{"compound": "orthorhombic As1 In5 O2 P2 S1", "space_group": "Pmm2", "method": "BLYP", "calculated bandgap energy [eV]": 0.0}
{"compound": "CsO4I", "space_group": "F-43m", "method": "r2SCAN-L", "calculated bandgap energy [eV]": 2.7}
{"compound": "Li2GaScO4", "space_group": "I-4", "system": "on the lattice of Li2GaAlO4", "method": "HSE", "lowest q = 0 optical phonon frequency ν_opt (minus sign if imaginary) [1/cm]": 221.3}
{"compound": "monoclinic C2 La2 O1 S1", "space_group": "Cm", "method": "r2SCAN+D3(BJ)", "remark": "doubtful: it includes the strain energy of another functional's geometry", "formation energy referenced to the C2/m phases of LaCO and LaCS [meV/atom]": 143.3}
{"compound": "Cs2SrPb2Se4", "space_group": "C2/m", "method": "r²SCAN", "volume [Å³/atom]": 37}
{"compound": "orthorhombic O3 Sr1", "space_group": "Aea2", "system": "at p = 10 GPa", "method": "HSE06+BSE", "lowest direct exciton binding energy [eV]": 2.202}
{"compound": "tetragonal Ge2 Ni1 Y1 Zn1", "space_group": "I-4m2", "method": "HSE", "formation energy [eV per atom]": -0.6}
{"compound": "rhombohedral Au1 F1 K2", "space_group": "R-3m", "method": "r2SCAN-L", "calculated Eg^dir [eV]": 2.586}
{"compound": "SrRuHgH6", "space_group": "R3m", "method": "PBE0", "K0 [GPa]": 43}
{"compound": "PtAlSi", "space_group": "F-43m", "method": "LDA", "volume [Å³/atom]": 16}
{"compound": "anatase TiO2", "space_group": "I41/amd", "system": "uniaxial [110] strain of +0.5%", "method": "r²SCAN", "lattice parameter a [Å]": 3.792, "lattice parameter c [Å]": 9.571, "ρ [g/cm³]": 3.855, "mean NN distance [Å]": 1.939, "d_min(O–first shell) [Å]": 1.939, "distance from oxygen to the furthest atom in its first coordination sphere [Å]": 1.987, "experimental value": "unstrained TiO2 (anatase, I41/amd): a = 3.785, c = 9.514 Å, density = 3.894 g/cm³ (298 K, X-ray density from lattice parameters)"}
{"compound": "orthorhombic In1 O4 V1", "space_group": "Pnc2", "method": "PET-OMat-S (machine-learned potential)", "total-energy difference E − E_Cmcm [meV/atom]": 68.33}
{"compound": "cubic Cs2 F6 Na1 Tl1", "space_group": "Fm-3m", "method": "GW (G0W0 from PBE)", "calculated bandgap energy [eV]": 6.6}
{"compound": "cubic Al1 Cu1 Ir1 Zr1", "space_group": "F-43m", "method": "HSE12s", "K0 [GPa]": 178}
{"compound": "rhombohedral ordered Ga0.6Al0.4P0.2As0.8", "space_group": "R3m", "system": "uniaxial [11-20] strain of -1.6%", "method": "PBEsol+D3(BJ)", "calculated Eg^dir [eV]": 0.957}
{"compound": "AuCd-type NbPt", "method": "PET-OMat-S (machine-learned potential)", "volume [Å³/atom]": 17}
{"compound": "RhCuTe4", "space_group": "P2/m", "method": "HSEsol", "density of states N(E) averaged over approximately EF ± 0.2 eV [states/eV per atom]": 0.246, "GH [GPa]": 31.50, "polycrystalline Young's modulus (Hill) [GPa]": 75.82, "Poisson's ratio (Voigt–Reuss–Hill average)": 0.204, "longitudinal sound velocity vl (polycrystalline) [km/s]": 3.312, "S-wave velocity of the polycrystalline material [km/s]": 2.021}
{"compound": "tetragonal Au2 Lu1 Si2", "space_group": "I4/mmm", "method": "PET-OMat-S (machine-learned potential)", "volume [Å³/atom]": 18}
{"compound": "tetragonal Li3 Te2", "space_group": "P4mm", "method": "GGA-PBEsol", "formation energy [eV per atom]": -0.7}
{"compound": "orthorhombic Br2 Cl2 Cs2 Pt1", "space_group": "Pmm2", "system": "(001) biaxial strain, ε = -1%", "method": "HSE", "volume [Å³/atom]": 41}
{"compound": "Rb2AuBr", "space_group": "P4/mmm", "method": "PET-OMat-S (machine-learned potential)", "K0 [GPa]": 13}
{"compound": "hexagonal ordered Ba0.5Sr0.5Zn2", "space_group": "P6/mmm", "system": "at the lattice parameters of BaSrAu4", "method": "WC", "calculated bandgap energy [eV]": 0.0}
{"compound": "2H-SnS2", "space_group": "P-3m1", "method": "rVV10", "isotropic average of the lattice thermal conductivity tensor at 300 K [W/mK]": 7.772, "lattice thermal conductivity κ⊥ (normal to c) at 300 K [W/mK]": 10.57, "mean phonon thermal conductivity κph at 300 K, excluding phonon-isotope scattering [W/mK]": 7.899, "experimental value": "SnS2 (P-3m1): thermal conductivity = 3.45 W/(m K) (nanostructure, 16 nm, in the basal plane, 295 K, microfabricated thermoelectric measurement platform)"}
{"compound": "triclinic Mo8 Nb1 W1", "space_group": "P-1", "method": "BEEF-vdW", "volume [Å³/atom]": 16}
{"compound": "tetragonal Au3 Mn4 Rh1", "space_group": "I4/mmm", "method": "WC", "remark": "not the ground state", "density of states N(E) averaged over approximately EF ± 0.2 eV [states/eV per atom]": 0.678, "spin polarisation of the electronic states near the Fermi level [%]": -40.89, "maximum site-projected spin moment [μ_B]": 3.777}
{"compound": "CV2", "space_group": "P-3m1", "system": "+1% uniaxial strain along [0001]", "method": "HSE12", "density of states N(E) averaged over approximately EF ± 0.2 eV [states/eV per atom]": 0.302, "mean Fermi velocity ⟨vF⟩ [10⁵ m/s]": 3.006, "energy difference ΔE with respect to the unstrained lattice [meV/atom]": 1.658, "longitudinal stress in uniaxial tension (+) or compression (−) [GPa]": 5.168}
{"compound": "tetragonal Ge2 Ni1 Pd2 Ru1", "space_group": "P-4m2", "method": "SevenNet-l3i5 (machine-learned potential)", "GH [GPa]": 30.14, "polycrystalline Young's modulus (Hill) [GPa]": 85.02, "elastic stiffness c11 [GPa]": 170.1, "elastic stiffness c12 [GPa]": 139.3, "elastic stiffness c13 [GPa]": 147.9, "elastic stiffness c33 [GPa]": 253.6}
{"compound": "monoclinic As1 I2 Sb1 Te2", "space_group": "Pm", "method": "HSE06+D3(BJ)", "formation energy referenced to the P21/m phases of TeAsI and TeSbI [meV/atom]": 6.997}
{"compound": "ZnSiN2", "space_group": "R-3m", "method": "HSE", "effective mass of electrons [m_0]": 0.41}
{"compound": "Ti2CSi MAX phase", "system": "(0001) biaxial strain, ε = +1.5%", "method": "PBEsol+DMFT", "largest long-lived d-shell local moment in the paramagnetic state [μ_B]": 0.060, "max. d-shell μ_inst [μ_B]": 1.560, "QP mass enhancement": 1.100}
{"compound": "orthorhombic ordered Cs0.5Rb1.5FeO2", "space_group": "Amm2", "method": "GGA-PBEsol", "remark": "without LO-TO splitting", "highest optical phonon frequency at Γ [1/cm]": 761}
{"compound": "V2CuRuNi2Ga2", "space_group": "C222", "method": "LDA", "density of states N(E) averaged over approximately EF ± 0.2 eV [states/eV per atom]": 0.869}